DFT results

Task: estimate the DFT-PBEsol result for Cd3Sc3As3Se2S (Cm) (remark: doubtful: it relaxed to a cell whose proportions differ from the given one's by over 8%).
Answer: polycrystalline longitudinal elastic wave velocity vl 3.918 km s⁻¹, transverse wave speed cT in a polycrystalline solid 1.501 km s⁻¹ and Debye temperature ΘD from the average sound velocity 168.4 K

Task: estimate the DFT-PBEsol result for Ti2VSi2Ge (Cmmm).
Answer: polycrystalline longitudinal elastic wave velocity vl 6.319 km s⁻¹, transverse wave speed cT in a polycrystalline solid 3.080 km s⁻¹ and Debye temperature ΘD from the average sound velocity 426.9 K

Task: estimate the DFT-r2SCAN result for MgBe3Se4 (P-43m).
Answer: polycrystalline longitudinal elastic wave velocity vl 5.558 km s⁻¹, transverse wave speed cT in a polycrystalline solid 3.100 km s⁻¹ and Debye temperature ΘD from the average sound velocity 382.6 K

Q: What does DFT-PBEsol give for IrAg2Co3 (P2/m)?
A: The polycrystalline longitudinal elastic wave velocity vl is 4.719 km s⁻¹, the transverse wave speed cT in a polycrystalline solid is 2.272 km s⁻¹ and the Debye temperature ΘD from the average sound velocity is 321.3 K.

Q: What does SevenNet-l3i5 (machine-learned potential) give for BaLaAl2O6 (Fm-3m)?
A: The polycrystalline longitudinal elastic wave velocity vl is 6.699 km s⁻¹, the transverse wave speed cT in a polycrystalline solid is 3.602 km s⁻¹ and the Debye temperature ΘD from the average sound velocity is 527.2 K.

Task: estimate the PET-OMat-S (machine-learned potential) result for IrPdSi (F-43m).
Answer: polycrystalline longitudinal elastic wave velocity vl 5.071 km s⁻¹, transverse wave speed cT in a polycrystalline solid 2.532 km s⁻¹ and Debye temperature ΘD from the average sound velocity 341.6 K

Task: estimate the DFT-PBEsol result for Ta4AlGa3B4 (Cm) (remark: doubtful: it relaxed to a cell whose proportions differ from the given one's by over 8%).
Answer: polycrystalline longitudinal elastic wave velocity vl 5.684 km s⁻¹, transverse wave speed cT in a polycrystalline solid 3.279 km s⁻¹ and Debye temperature ΘD from the average sound velocity 468.8 K

Q: What does DFT-PBEsol give for TaWPd6 (Cmmm)?
A: The polycrystalline longitudinal elastic wave velocity vl is 5.264 km s⁻¹, the transverse wave speed cT in a polycrystalline solid is 2.735 km s⁻¹ and the Debye temperature ΘD from the average sound velocity is 371.8 K.

Task: estimate the PET-OMAD-S (machine-learned potential) result for YAuZnIn (F-43m).
Answer: polycrystalline longitudinal elastic wave velocity vl 3.421 km s⁻¹, transverse wave speed cT in a polycrystalline solid 1.519 km s⁻¹ and Debye temperature ΘD from the average sound velocity 188.6 K

Q: What does DFT-PBEsol give for half-Heusler NaCdAs?
A: The polycrystalline longitudinal elastic wave velocity vl is 3.941 km s⁻¹, the transverse wave speed cT in a polycrystalline solid is 2.251 km s⁻¹ and the Debye temperature ΘD from the average sound velocity is 261.7 K.

Task: estimate the DFT (LDA) result for GaAlBAs3 (Imm2).
Answer: polycrystalline longitudinal elastic wave velocity vl 5.830 km s⁻¹, transverse wave speed cT in a polycrystalline solid 3.410 km s⁻¹ and Debye temperature ΘD from the average sound velocity 421.6 K

Q: What does DFT-PBEsol give for Ni2PtB3 (C2/m)?
A: The polycrystalline longitudinal elastic wave velocity vl is 5.404 km s⁻¹, the transverse wave speed cT in a polycrystalline solid is 2.418 km s⁻¹ and the Debye temperature ΘD from the average sound velocity is 383.1 K.

Q: What does DFT-PBEsol give for Mg2Zn4Se4STe (P1)?
A: The polycrystalline longitudinal elastic wave velocity vl is 4.349 km s⁻¹, the transverse wave speed cT in a polycrystalline solid is 2.180 km s⁻¹ and the Debye temperature ΘD from the average sound velocity is 252.7 K.

Task: estimate the PET-OMat-S (machine-learned potential) result for V6PtGa (Pm-3).
Answer: polycrystalline longitudinal elastic wave velocity vl 5.755 km s⁻¹, transverse wave speed cT in a polycrystalline solid 2.973 km s⁻¹ and Debye temperature ΘD from the average sound velocity 413.1 K

Q: What does DFT-PBEsol give for Li2Ga2SeSTe2 (P1)?
A: The polycrystalline longitudinal elastic wave velocity vl is 3.602 km s⁻¹, the transverse wave speed cT in a polycrystalline solid is 1.901 km s⁻¹ and the Debye temperature ΘD from the average sound velocity is 216.3 K.

Task: estimate the PET-OMat-S+D3(BJ) (machine-learned potential) result for Ca6SnO8 (Fm-3m).
Answer: polycrystalline longitudinal elastic wave velocity vl 7.232 km s⁻¹, transverse wave speed cT in a polycrystalline solid 4.250 km s⁻¹ and Debye temperature ΘD from the average sound velocity 576.2 K

In experiments on NiS (P63/mmc), the Debye temperature is 373 K (calorimetric, low-temperature heat capacity).
Task: estimate the DFT-PBEsol result for alpha-nickel sulphide (P63/mmc).
Answer: polycrystalline longitudinal elastic wave velocity vl 5.670 km s⁻¹, transverse wave speed cT in a polycrystalline solid 1.960 km s⁻¹ and Debye temperature ΘD from the average sound velocity 284.0 K

Task: estimate the PET-OMAD-S (machine-learned potential) result for Mg3Y (Pm-3m).
Answer: polycrystalline longitudinal elastic wave velocity vl 4.948 km s⁻¹, transverse wave speed cT in a polycrystalline solid 2.837 km s⁻¹ and Debye temperature ΘD from the average sound velocity 321.0 K

Q: What does DFT-PBEsol give for CaC2N2SeS (P-1) (remark: doubtful: it relaxed to a cell whose proportions differ from the given one's by over 8%)?
A: The polycrystalline longitudinal elastic wave velocity vl is 4.316 km s⁻¹, the transverse wave speed cT in a polycrystalline solid is 2.436 km s⁻¹ and the Debye temperature ΘD from the average sound velocity is 310.5 K.

Task: estimate the PET-OMAD-S (machine-learned potential) result for cubic Ca3PCl3.
Answer: polycrystalline longitudinal elastic wave velocity vl 5.914 km s⁻¹, transverse wave speed cT in a polycrystalline solid 3.533 km s⁻¹ and Debye temperature ΘD from the average sound velocity 396.1 K

Q: What does PET-OMat-S (machine-learned potential) give for Ta3W5 (Im-3m)?
A: The polycrystalline longitudinal elastic wave velocity vl is 4.508 km s⁻¹, the transverse wave speed cT in a polycrystalline solid is 2.174 km s⁻¹ and the Debye temperature ΘD from the average sound velocity is 283.9 K.

Task: estimate the DFT-PBEsol result for Ge2Nb4GaSiSb4 (I-42m).
Answer: polycrystalline longitudinal elastic wave velocity vl 5.782 km s⁻¹, transverse wave speed cT in a polycrystalline solid 3.512 km s⁻¹ and Debye temperature ΘD from the average sound velocity 437.2 K

Q: What does GFN1-xTB (tight binding) give for CaMgTi4O8 (Amm2)?
A: The polycrystalline longitudinal elastic wave velocity vl is 6.738 km s⁻¹, the transverse wave speed cT in a polycrystalline solid is 3.778 km s⁻¹ and the Debye temperature ΘD from the average sound velocity is 621.4 K.

Task: estimate the MACE-MPA-0 (machine-learned potential) result for ScHfRuCo (F-43m).
Answer: polycrystalline longitudinal elastic wave velocity vl 5.096 km s⁻¹, transverse wave speed cT in a polycrystalline solid 2.775 km s⁻¹ and Debye temperature ΘD from the average sound velocity 364.9 K

Q: What does DFT-PBEsol give for Nb3Mo2WRu3Ni3 (P-1)?
A: The polycrystalline longitudinal elastic wave velocity vl is 5.946 km s⁻¹, the transverse wave speed cT in a polycrystalline solid is 3.000 km s⁻¹ and the Debye temperature ΘD from the average sound velocity is 415.0 K.

Q: What does PET-OMAD-S (machine-learned potential) give for SnN2 (Pa-3)?
A: The polycrystalline longitudinal elastic wave velocity vl is 7.236 km s⁻¹, the transverse wave speed cT in a polycrystalline solid is 4.427 km s⁻¹ and the Debye temperature ΘD from the average sound velocity is 655.8 K.

Q: What does PET-OMat-S (machine-learned potential) give for Nb6MoPt (Pm-3)?
A: The polycrystalline longitudinal elastic wave velocity vl is 5.216 km s⁻¹, the transverse wave speed cT in a polycrystalline solid is 2.463 km s⁻¹ and the Debye temperature ΘD from the average sound velocity is 316.1 K.

Q: What does MACE-MPA-0+D3(BJ) (machine-learned potential) give for NaAg3ZrTe4 (P-43m)?
A: The polycrystalline longitudinal elastic wave velocity vl is 2.558 km s⁻¹, the transverse wave speed cT in a polycrystalline solid is 0.953 km s⁻¹ and the Debye temperature ΘD from the average sound velocity is 102.2 K.

Task: estimate the DFT-PBEsol result for MgSc2In (Pmmm).
Answer: polycrystalline longitudinal elastic wave velocity vl 5.069 km s⁻¹, transverse wave speed cT in a polycrystalline solid 2.921 km s⁻¹ and Debye temperature ΘD from the average sound velocity 344.7 K

Q: What does PET-OMAD-S (machine-learned potential) give for Cu3Au-type TiZn3?
A: The polycrystalline longitudinal elastic wave velocity vl is 4.722 km s⁻¹, the transverse wave speed cT in a polycrystalline solid is 2.632 km s⁻¹ and the Debye temperature ΘD from the average sound velocity is 359.4 K.

Q: What does DFT-r2SCAN give for Ca4H3F5 (P-43m)?
A: The polycrystalline longitudinal elastic wave velocity vl is 6.879 km s⁻¹, the transverse wave speed cT in a polycrystalline solid is 3.907 km s⁻¹ and the Debye temperature ΘD from the average sound velocity is 544.2 K.

Q: What does PET-OMAD-S (machine-learned potential) give for Y2PdAg (Fm-3m)?
A: The polycrystalline longitudinal elastic wave velocity vl is 4.048 km s⁻¹, the transverse wave speed cT in a polycrystalline solid is 1.991 km s⁻¹ and the Debye temperature ΘD from the average sound velocity is 238.5 K.